crystal, symmetry, system, theory, remark, result, experiment
ordered Sn0.5Si0.5O2, Cmmm, "(0 1 0) facet, 6.4 Å film", HSE06@PBE, -, calculated band gap 3.32 eV, -
tetragonal rutile VO2, -, "(1 0 0) facet, 6.8 Å film", r2SCAN, -, density of states within about 0.2 eV of the Fermi level 0.360 states/eV per atom; spin polarisation near the Fermi level 100 %; largest spin moment on one atom 1.574 μB, -
ordered Hf0.5Zr0.5S1.5Se0.5, Pm, "isolated sheet, 1 layer", PET-MAD-S 1.6+D3(BJ) (machine-learned potential), -, formation energy -1.73 eV per atom, -
6R-CaSi2, -, "substitutional Al on the Si site (site 1 of 2), 25% Al", r²SCAN+D4, -, density of states within about 0.4 eV of the Fermi level 0.245 states/eV per atom, -
Mo1 S1 Se1, C2/m, "isolated sheet, 1 layer", LDA, doubtful: it includes the strain energy of another functional's geometry, formation energy -0.86 eV per atom, -
Mg2 Mn2 N1, P4/mmm, "neutral Mg vacancy, 30-atom cell", PBE, not the ground state; doubtful, density of states within about 0.4 eV of the Fermi level 0.680 states/eV per atom; spin polarisation near the Fermi level -15.94 %; net spin moment of the cell 19.04 μB; largest spin moment on one atom 3.739 μB, -
ordered GaP0.5Sb0.5, P3m1, "substitutional Te on the Sb site, 1 in 9", PBE+D3(BJ), doubtful, density of states within about 0.4 eV of the Fermi level 0.122 states/eV per atom, -
Ag1 Br2 Cu1, R3m, "(11-20) facet, 6.3 Å film", PBE, -, electron affinity 3.89 eV, -
TiSe, Pnma, "(001) surface, 12.5 Å film", PBE, doubtful: this method may have relaxed the cell to another structure than the given one, work function 3.97 eV, -
MgSnN2, P-6m2, "neutral Sn vacancy, 32-atom cell, from the pure elements", PBE, -, formation energy 6.21 eV, -
Ni2O3, R-3c, "(0001) surface, 4.4 Å film", PBE, -, ionization potential 5.39 eV, -
As1 N4 Sb3, -, isolated sheet, SCAN, doubtful, electron affinity 3.06 eV, -
wurtzite MgO, -, "(10-10) facet, 5.7 Å film", PBE, -, surface energy 1.25 J/m², MgO (Fm-3m): mean surface energy = 1.2 J/m² (approximate experimental value)
Fe1 Se1 Te1, Pmn21, "(1 0 0) facet, 7.5 Å film", MS2, doubtful, electron affinity 4.83 eV, -
cotunnite-type CaH2, Pnma, "(0 1 0) facet, 5.3 Å film", LDA, doubtful: it includes the strain energy of another functional's geometry, surface energy 0.88 J/m², -
Ga2AlAs3, -, "(11-20) film, about 8 Å thick ({110} on the underlying cubic axes), with Sb for the outermost As", PBEsol, -, calculated band gap 0.43 eV, -
Ga2Al3NP4, Cm, "(010) surface, 7.4 Å film", PBE, -, electron affinity 4.15 eV, -
rock-salt TiC, -, "(0 0 1) facet, 17.2 Å film", r2SCAN, doubtful: it includes the strain energy of another functional's geometry, surface energy 1.72 J/m², TiC (Fm-3m): mean surface energy = 1.19 J/m² (face)
La2 O1 S2, Pnma, "(0 1 0) facet, 6.1 Å film", PBE+D3(BJ), doubtful: it includes the strain energy of another functional's geometry, surface energy 1.18 J/m², -
ordered Al0.25In0.5Ga0.25Te, I222, -, PBEsol, -, mean distance from Al to its 4 nearest neighbours 3.326 Å, -
Cr1 Fe1 Te2, Imm2, "(0 1 0) facet, 5.7 Å film", PET-OMat-S (machine-learned potential), -, surface energy 0.73 J/m², -
Pb2SSe, Pmmn, "(100) surface, 4.3 Å film", PBE, -, electron affinity 3.17 eV, -
Pd1 Si2 Ti1, Pmn21, -, MACE-MPA-0 (machine-learned potential), -, shear modulus (Hill average) 29.81 GPa; Young's modulus (Hill average) 83.53 GPa; Poisson's ratio (Hill average) 0.401; longitudinal speed of sound in a polycrystal 5.424 km/s; transverse speed of sound in a polycrystal 2.203 km/s; elastic Debye temperature 306.5 K, -
TeSe, P3221, "P substituting for Se, under +1.6% of biaxial strain in the (0001) plane, 1 in 12", LDA, -, calculated gap between filled and empty levels 0.000 eV, -
Pd3 Pt1 S4, Fmmm, -, r2SCAN, -, volume 18.8 Å³ per atom, -
Cr1 F2, P21/c, "(0 1 0) facet, 11.6 Å film", PBEsol+U, -, largest spin moment on one atom 3.758 μB, -
La2 Sb1, I4/mmm, -, PET-MAD-S 1.6 (machine-learned potential), -, volume 32.8 Å³ per atom, volume = 32.32 Å³/atom (diffraction)
Ge3 N4, I-43d, "substitutional Si on the N site, 1 in 16", PBE, -, lattice constant a 7.043 Å; mean distance from the doped site to its 3 nearest neighbours 2.159 Å; change in volume per atom 7.196 %, -
ZrWN2, P-6, "Bi substituting for Zr (3-fold site), 16.7% Bi", PBE, -, density of states within about 0.4 eV of the Fermi level 0.205 states/eV per atom, -
InGa2AlP4, Cm, "(010) surface, 5.9 Å film", PET-MAD-S 1.6 (machine-learned potential), -, surface energy 0.81 J/m², -
Mo1 Se4 Ta1, Cm, -, r²SCAN+D3(BJ), -, formation energy -0.83 eV per atom, -
ordered PdSi0.5Ge0.5, Pmc21, -, MACE-MPA-0 (machine-learned potential), -, formation energy -0.49 eV per atom, -